Formula & Symmetry & Functional & Remark & Result & expt. \\
\hline
TiSi₂O₆ & C222, No. 21 & HSEsol & - & calculated band gap 5.79 eV & - \\
Mg3Hg & Pm-3m & PBEsol & - & near-Fermi-level density of states (DOS, window half-width ≈ 0.2 eV) 0.388 states/eV per atom; average v_F 10.57 10⁵ m/s; G_Hill 19.03 GPa; E_VRH 50.29 GPa; single-crystal elastic constant C11 62.78 GPa; single-crystal elastic constant C12 38.89 GPa & - \\
stishovite (silica) & P4₂/mnm, No. 136 & r2SCAN & doubtful & calculated band gap 6.48 eV & optical gap = 8.75 eV (single crystal, 290 K, optical absorption threshold) \\
Fe₂CoNi & P4/mmm, No. 123 & LDA & - & magnetic moment 1.61 μB per atom & - \\